Computed values

Within MS2, trigonal indium gallium arsenide (In2GaAs3) (space group P3m1) (on the lattice of In2GaP3) is found to have a calculated Eg of 0.43 eV.
wurtzite GaP (space group P63mc) (+3.6% shear strain between [11-20] and [0001]) was studied in GGA-PBE, where its calculated Eg equals 1.24 eV. Experimentally, GaP (P63mc) has a band gap of 2.19 eV (nanostructure, film, 10 K, photoluminescence excitation).
BaAg2SnSe4 (space group I222) (+3% uniaxial strain along [001], other dimensions held) was studied in PBE0, where its calculated Eg equals 1.49 eV. Measurements on unstrained BaAg2SnSe4 (I222) find a band gap of 1.42 eV (298 K, diffuse reflectance).
KSbF6 (space group P42/mcm) (at 5 GPa) was studied in HSE06@PBE, where its calculated Eg equals 7.68 eV.
cubic chromium monocarbide (space group Fm-3m) was studied in LDA, where its calculated Eg equals 0.00 eV.
tetragonal barium titanium lead oxide (Ba2TiPbO6) (space group P4/mmm) was studied in GGA-PBEsol (remark: doubtful: the gap is so narrow that the bands may be crossed or inverted), where its calculated Eg equals 0.14 eV.
Within HSE, thortveitite-type YPS (+0.5% uniaxial strain along [001]) is found to have a calculated Eg of 6.55 eV.
monoclinic zirconium platinum sulfide (ZrPtS4) (space group C2/m) (-0.8% uniaxial strain along [001]) was studied in PBE0@PBE, where its calculated Eg equals 1.71 eV.
Within r²SCAN, rhombohedral GeSb2Se2Te2 (space group R3m) (remark: doubtful: the gap is so narrow that the bands may be crossed or inverted) is found to have a calculated Eg of 0.10 eV.
monoclinic ordered Mg0.25Zn0.75O (space group Pm) (at 6 GPa) was studied in PBE+D3(BJ), where its calculated Eg equals 1.32 eV. In the lab, Mg0.25Zn0.75O (alloy, P63mc) shows a band gap of 3.83 eV (film, optical absorption).
Within LDA, hexagonal ordered TiTe0.25S0.75 (space group P-6m2) (+4.5% shear strain between [1-100] and [11-20]) is found to have a calculated Eg of 0.00 eV.
Within HSE06@PBE, α-cadmium indium selenide (+4.5% shear strain between [110] and [001]) is found to have a calculated Eg of 1.58 eV. Experimentally, unstrained CdIn2Se4 (P-42m) has a band gap of 1.55 eV (photocurrent spectral response in a photoelectrochemical cell).
Within PBE+D3, cubic zinc aluminum carbide (ZnAlC) (space group F-43m) is found to have a calculated Eg of 0.00 eV.
Within HSE06@PBE, a 2D sheet of stannic sulfide (+0.8% uniaxial strain along a shortest lattice vector) is found to have a calculated Eg of 2.32 eV.
Within B3LYP, trigonal strontium cerium oxide (space group P3m1) (+2.4% biaxial strain in the (0001) plane) is found to have a calculated Eg of 3.54 eV.
Within LDA, hexagonal bismuth vanadium sulfide (BiVS4) (space group P-6m2) (spins ferromagnetic) is found to have a calculated Eg of 0.00 eV.
Within HSE06@PBE, alpha-cristobalite SiO2 (space group P41212) is found to have a calculated Eg of 7.64 eV. In the lab, SiO2 (phase not stated) shows a band gap of 9.0 eV (indirect).
Within GGA-PBE, orthorhombic ZrTi2Zn2Sn2 intermetallic (space group Fmmm) (-1% biaxial strain in the (010) plane) is found to have a calculated Eg of 0.00 eV.
Within HSE06@PBE, trigonal hafnium tin sulfide (HfSnS4) (space group P-3m1) (+1% uniaxial strain along [11-20]) is found to have a calculated Eg of 1.78 eV.
monoclinic gallium aluminum antimonide (Ga2AlSb3) (space group Pm) was studied in HSE06@PBE, where its calculated Eg equals 0.94 eV.
Within HSE06@PBE, Cs2InBiBrCl5 (space group I4mm) is found to have a calculated Eg of 1.91 eV.
rhombohedral V2BiTaLi4O12 (space group R3) (+1.6% biaxial strain in the (0001) plane) was studied in optB88-vdW, where its calculated Eg equals 1.45 eV.
Within rSCAN, rhombohedral indium scandium oxide (InScO3) (space group R3c) is found to have a calculated Eg of 3.24 eV.
Within HSE06@PBE, triclinic ordered Sn0.0625Ge0.3125Si0.625 (space group P1) is found to have a calculated Eg of 1.03 eV.
rhombohedral Sn3S2Se4 (space group R3) was studied in RPBE+D3(BJ), where its calculated Eg equals 0.61 eV.
Within GGA-PBEsol, rhombohedral ordered In0.5Ga0.5P0.5As0.5 (space group R3m) (+0.5% biaxial strain in the (0001) plane) is found to have a calculated Eg of 0.00 eV.
tetragonal Zn4NSbBr2 (space group I-4m2) was studied in GGA-PBEsol, where its calculated Eg equals 0.00 eV.
Within GGA-PBEsol, GeSi4C5 (space group Imm2) (on the lattice of SnSi4C5) is found to have a calculated Eg of 1.29 eV.
orthorhombic ordered Ti0.5Hf0.5O2 (space group Cmmm) (on the lattice of SnHfO4) was studied in PBE0, where its calculated Eg equals 4.11 eV. In experiments on Ti0.5Hf0.5O2 (orthorhombic, Pbcn), the optical gap is 3.42 eV (film, annealed, indirect allowed transition, XPS Hf:Ti 0.38:0.62, optical absorption).
Within r2SCAN+D3(BJ)-ATM, trigonal ordered InTe0.25Se0.5S0.25 (space group P3m1) (P3m1 order with 12% unlike pairs) is found to have a calculated Eg of 0.55 eV.
Within r2SCANh, monoclinic ordered Mg0.375Cd0.125Zn0.5O (space group Pm) (-1% uniaxial strain along [001]) is found to have a calculated Eg of 2.23 eV.
Within HSE06@PBE, orthorhombic ordered W0.5Mo0.5S0.5Te1.5 (space group Pmc21) (+1% biaxial strain in the (001) plane) (remark: doubtful: the step to a band edge, which was taken from another method's bands, may not hold here) is found to have a calculated Eg of 0.93 eV.